TiMo2Al2, slab cut parallel to the (100) plane, approximately 10 Å thick, indexed in the ordered unit cell, with Pt on the outermost Al sites by rVV10 → work function φ 4.6 eV
germanium in No. 164 by HSE06 → calculated largest Eg near the Fermi energy 0.622 eV, calculated electronic gap between occupied and empty levels 0.622 eV
monoclinic Ga2S3 in Cc, Sb substituting for S (site 1 of 3), 1 in 24 by PET-OMat-S+D3(BJ) (machine-learned potential) → ΔE_sub 2.5 eV
BaCa in No. 166, neutral nitrogen interstitial, Ca-rich case, periodic cell with 32 atoms by r²SCAN+SOC (remark: doubtful: it includes the strain energy of another functional's geometry) → ΔEf -2.0 eV
Ca2PdIn in No. 123 by PET-OMat-S (machine-learned potential) (remark: doubtful: it relaxed to a cell whose proportions differ from the given one's by over 8%) → V/N 25 A^3/atom
ScPd6Sn2 (10-10) in No. 189, 19.4 Å thin film by HSE12s (remark: doubtful: it includes the strain energy of another functional's geometry) → surface energy 1.2 J/m2
Ga6Al2N5P3 in No. 6, neutral vacancy on the gallium sublattice (site 2 of 6), 32 atoms/cell by HSE06 (remark: doubtful: the moment doesn't fit the electron count, so bands are partly filled on this k-mesh) → calculated largest Eg near the Fermi energy 0.358 eV, calculated electronic gap between occupied and empty levels 0.000 eV, total spin moment per cell 0.503 μB, highest spin moment of any atom 0.416 μB
Mn6Rh5Pd in No. 65 by PBEsol → average DOS within approximately ±0.4 eV of the Fermi level 0.740 states/eV per atom, spin polarization near the Fermi level 57.99 %, Voigt–Reuss–Hill shear modulus 88.83 GPa, E_Hill 231.4 GPa, highest spin moment of any atom 3.567 μB, ν (Hill average) 0.302
In3Ga4AlSb8 in Cm, neutral Ga vacancy (site 1 of 4), 48-atom cell, from the pure elements by mBEEF (remark: doubtful: it includes the strain energy of another functional's geometry) → ΔEf 2.7 eV
YCoSn (100) in No. 62, 7.2 Å thin film by r2SCAN → ⟨dNN⟩ 2.551 Å, film thickness measured between the outermost atomic centers 6.925 Å, minimum nearest-neighbour distance 2.469 Å
Sb4O5Cl2 in No. 14, sulfur dopant on a chlorine site, 1/8 substitution by r2SCAN → ΔE_sub 2.5 eV
HfZr4C5 in No. 12 by BEEF-vdW → average DOS within approximately ±0.4 eV of the Fermi level 0.158 states/eV per atom
Ca2Ir3ZnGa4 in No. 115, cadmium dopant on a gallium site (site 2 of 3), 1/16 substitution by r2SCAN → a-axis lattice constant 4.097 Å, c 10.90 Å, mean dopant–neighbour distance over the 4 closest atoms 2.681 Å, relative variation of the volume per atom 0.714 %
Ba2IrAl in R3m by r²SCAN+SOC → average DOS within approximately ±0.4 eV of the Fermi level 0.885 states/eV per atom
tetradymite-type Sb2SeTe2 by r²SCAN+D3(BJ) → a-axis lattice constant 4.199 Å, c 30.55 Å [experiment: a = 4.178, c = 29.896 Å (rhombohedral tetradymite, 300 K, hexagonal setting, powder XRD)]
ZnAlSbTe (11-20) in No. 160, 6.5 Å thin film by HSE12 → conduction band minimum below the vacuum level 4.3 eV
Zr3Ga5 (100) in No. 63, 8.8 Å thin film by r2SCAN → ⟨dNN⟩ 2.676 Å, film thickness measured between the outermost atomic centers 8.371 Å, minimum nearest-neighbour distance 2.621 Å
MgYScAl in No. 216 by vdW-DF3-opt2 → average DOS within approximately ±0.2 eV of the Fermi level 0.661 states/eV per atom, ⟨vF⟩ 3.088 10⁵ m/s
Sn3SbBi3 in No. 2, aluminum dopant on a tin site (site 2 of 3), x_Al = 8.33% by HSE12s → average DOS within approximately ±0.4 eV of the Fermi level 0.441 states/eV per atom
MgCdSTe in No. 24, neutral vacancy on the magnesium sublattice, 32 atoms/cell by SCAN+rVV10 (remark: doubtful) → total spin moment per cell 0.082 μB
K2AuCoO4 (010) in No. 38, 6.6 Å thin film by r2SCAN → IP 3.4 eV
Ba4In2O in No. 11, boron dopant on an oxygen site, 1/4 substitution by HSE06 → average DOS within approximately ±0.4 eV of the Fermi level 0.606 states/eV per atom
ZrPtAl in No. 190, iridium dopant on a platinum site (next to 6 Al and 3 Zr), 1/12 substitution by rev-vdW-DF2 → average DOS within approximately ±0.4 eV of the Fermi level 0.508 states/eV per atom
cadmium diarsenide in No. 98 by DSH → calculated largest Eg near the Fermi energy 0.927 eV, calculated electronic gap between occupied and empty levels 0.927 eV [experiment: band gap 1.0 eV (approximate value, crystalline)]